Computed values

- Ni5Cu4 [I4/mmm]: r2SCAN + spin-orbit coupling magnetocrystalline anisotropy energy per unit volume -0.075 MJ/m³, magnetic anisotropy energy (MAE) -0.0092 meV per magnetic atom
- rhombohedral HgCo(CO3)2 [R-3, no. 148]: r2SCAN+U Vzz(Hg) -6.29 ×10²¹ V/m², (Vxx − Vyy)/Vzz at the Hg site 0.00, unsigned quadrupole coupling constant (QCC) of Hg 58.9 MHz, highest Hg NQR frequency 29.4 MHz
- rhombohedral MnNi4Ga3 [R-3m, no. 166]: r²SCAN elastic anisotropy index Aᵁ 3.9
- monoclinic Ba5Bi2O10 [Cc, no. 9], Ba self-interstitial, host decomposition products as atomic reservoirs: r2SCAN with HSE06 band edges (remark: further charges may be stable) E_form (EF at midgap) 1.81 eV
- orthorhombic C2H6KN4O4P [Fdd2, no. 43]: r2SCAN+rVV10 rms displacement of P along the a axis at 298 K 0.115 Å, rms displacement of P along the b axis at 298 K 0.104 Å, u_rms,∥c(P, 298 K) 0.113 Å, rms displacement of O along the a axis at 298 K 0.138 Å, rms displacement of O along the b axis at 298 K 0.127 Å, u_rms,∥c(O, 298 K) 0.148 Å
- CsMnIn2Cl5 [I4/mcm]: r2SCAN + spin-orbit coupling orbital magnetic moment of manganese with spins along c 0.005 μB, μ_orb of Mn (spins ∥ a) 0.006 μB
- tetragonal Mg2NbPt3 [P4/mmm, no. 123]: r²SCAN Vzz(Nb) 0.10 ×10²¹ V/m², (Vxx − Vyy)/Vzz at the Nb site 0.00
- tetragonal RhIrTaO6 [P4_2nm, no. 102], Ir-193 Mossbauer data: r²SCAN Ir Mössbauer ΔEQ 2.89 mm/s, Vzz(Ir) 16.3 ×10²¹ V/m², (Vxx − Vyy)/Vzz at the Ir site 0.99
- tetragonal ScHf2Pt9 [P4/mmm, no. 123]: r²SCAN unsigned quadrupole coupling constant (QCC) of Hf 66.0 MHz, highest Hf NQR frequency 14.1 MHz
- Fe57Hf13B30 glass (at.%): r²SCAN (remark: a learned potential made the glass; the density missed its lab check) mean coordination by solid-angle shells 11.670, mean bond length by solid-angle shells 2.489 Å
- orthorhombic Fe5Al [Cmmm, no. 65]: r2SCAN + spin-orbit coupling magnetocrystalline anisotropy energy per unit volume 0.39 MJ/m³, magnetic anisotropy energy (MAE) 0.035 meV per magnetic atom, magnetocrystalline anisotropy field μ₀H_A 0.47 T, magnetic hardness parameter √(K/(μ₀M_s²)) 0.34, theoretical maximum energy product 602 kJ/m³
- trigonal caesium antimony chloride [P321, no. 150]: revTPSS calculated energy band gap 2.45 eV; vs experiment: optical gap = 2.86 eV (single crystal, 295 K, UV-vis absorption edge)